First-principles data

NpOI (P4/nmm), sheet, 3 layers by r2SCAN+D3(BJ) (remark: doubtful) => work function φ 3.84 eV
CaAlGaB₂O₇ (R3c) by MACE-MPA-0 (machine-learned potential) => volume per atom 13.8 Å³ per atom
SrLaScSnO₆ (R3) by HSE06 => a 5.754 angstrom, c lattice constant 13.95 angstrom, theoretical density 6.057 g cm⁻³, mean NN distance 2.134 angstrom, average distance from La to its 6 nearest neighbors 2.545 angstrom, average distance from Sc to its 6 nearest neighbors 2.095 angstrom
CoPtCu (I4mm), (100) surface, 6.7 Å film by PBEsol => magnetic moment 0.71 μB/atom
ZrS3 (P21/m), Li substituting for S (site 1 of 3), 1 in 24 by r2SCAN+D3(BJ) => calculated largest energy gap near the Fermi level 1.091 eV, calculated energy separation between the highest filled and lowest empty states 0.000 eV; vs observed: undoped ZrS3 (P21/m): band gap = 2.0 eV (roughly, at an unstated temperature)
CdHg2SSe2 (Cmc21), (100) surface, 6.4 Å film by HSE06 => calculated E_gap 2.29 eV
Hf₃N (R3̄c) by PBEsol => DOS near EF (about ±0.4 eV) 0.652 states/eV per atom
Ta₂NbCN₂ (P3m1), B_N (next to 6 Ta), sublattice concentration 1/8 by optB86b-vdW (remark: doubtful: it includes the strain energy of another functional's geometry) => substitution energy E_sub 3.62 eV
Ag₂GeS₂Te (Imm2), (010) surface plane, thickness t = 5.9 Å by HSE06 => ionization potential 5.54 eV
MgCd₄S₃Se₂ (R3m), (112̄0) surface plane, thickness t = 8.3 Å by r2SCAN+D3(BJ) => electron affinity 3.99 eV
Zr3N2 (Immm) by HSE12s => DOS near EF (about ±0.4 eV) 0.335 states/eV per atom
SiGe (Pmm2), Mg_Si (site 3 of 5), sublattice concentration 1/16 by SCAN+rVV10 (remark: doubtful: it includes the strain energy of another functional's geometry) => substitution energy E_sub 1.79 eV
Y₆FeSn₂ (P6̄2m) by PBEsol => a 8.033 angstrom, c lattice constant 4.232 angstrom, theoretical density 5.804 g cm⁻³, mean NN distance 3.039 angstrom, minimum distance between any two atoms 2.846 angstrom
Au₈Ag₃Ga₂ (Cmmm) by PBEsol => DOS near EF (about ±0.4 eV) 0.295 states/eV per atom
MgPbSnSe₃ (P3m1), (112̄0) surface plane, thickness t = 8.3 Å by HSEsol => ionization potential 5.21 eV
thortveitite-type thulium disilicate by TASK (remark: not the ground state) => magnetic moment 0.36 μB/atom